Simulation summary

DSH run on AsSI (C2/m), on the lattice of SbSI finished: calculated band gap = 2.03 eV
DFT-HSE06 run on PtNi4 (I4/m), -3% uniaxial strain along [110] finished: calculated band gap = 0.00 eV
DFT-HSE06 run on stannite Ag₂CdSnS₄ finished: calculated band gap = 1.40 eV
WC run on Y₂CuAl (P4/mmm, tetragonal) finished: calculated band gap = 0.00 eV
DFT-r2SCAN run on In₃GaSbAs₃ (R3m, rhombohedral) (remark: doubtful: the gap is so narrow that the bands may be crossed or inverted) finished: calculated band gap = 0.03 eV
r²SCAN+D3(BJ) run on Cs₃Au₃P₂ (R3̄m, rhombohedral), +0.75% [112̄0] uniaxial strain finished: calculated band gap = 1.37 eV
HLE17 run on K₂CdSiTe₄ (I4̄2m, tetragonal), [110]–[001] shear strain: +1.2% finished: calculated band gap = 1.58 eV
mTASK run on KMgBi (P4/nmm, tetragonal) finished: calculated band gap = 2.91 eV [measured: band gap 0.02 eV (single crystal, 5.2 K, scanning tunnelling spectroscopy)]
LDA+SOC run on Sr₂PdGe (Amm2, orthorhombic) finished: calculated band gap = 0.00 eV
r²SCAN+SOC run on Nb10SnPb (C2/m), -2.25% uniaxial strain along [100] finished: calculated band gap = 0.00 eV
HISS run on PdPtZn₁₀ (C2/m, monoclinic) finished: calculated band gap = 0.00 eV
LDA (VWN) run on CoRu7 (Fm-3m) finished: calculated band gap = 0.00 eV
rVV10 run on VSSe (P3m1, trigonal) finished: calculated band gap = 0.00 eV
DFT-HSE06 run on InGaAs₂ (Cm, monoclinic), under biaxial strain of +1.5% in the (001) plane finished: calculated band gap = 0.58 eV [measured: Ga0.5In0.5As (alloy): band gap 0.8 eV (polycrystal, 100 K, direct, n = 5e16 to 2.5e18 cm-3, photoconductivity)]
DFT-HSE06 run on delta-Ga₂O₃, under 6 GPa pressure finished: calculated band gap = 4.57 eV [measured: Ga2O3 (monoclinic, C2/m) at ambient pressure: band gap 4.9 eV]
DFT-HSE06 run on Cu₆InSn (Fm3̄m, cubic) finished: calculated band gap = 0.00 eV
HISS run on BaGa (R3̄m, rhombohedral), -3% [112̄0] uniaxial strain finished: calculated band gap = 0.00 eV
DFT-HSE06 run on ZrTiMoPd (F-43m) finished: calculated band gap = 0.00 eV
vdW-DF-cx run on ZrIrGe (P6̄m2, hexagonal) finished: calculated band gap = 0.00 eV [measured: ZrIrGe (Pnma): band gap 0 eV (a metal, no gap)]
DFT-PBEsol run on Ba₂ZrSnN₄ (I4̄, tetragonal) finished: calculated band gap = 1.97 eV
RS-DDH run on Cd4HgZnS6 (P3m1), on the lattice of Cd4HgZnSe6 finished: calculated band gap = 1.49 eV
TASK run on Zr₃TiO₈ (P4̄3m, cubic), under biaxial strain of +1.6% in the (001) plane finished: calculated band gap = 4.23 eV
GW (G₀W₀@PBE) run on scheelite-type BiAsO₄ finished: calculated band gap = 4.22 eV
DFT-HSE06 run on ScInO3 (P63/mmc) finished: calculated band gap = 3.56 eV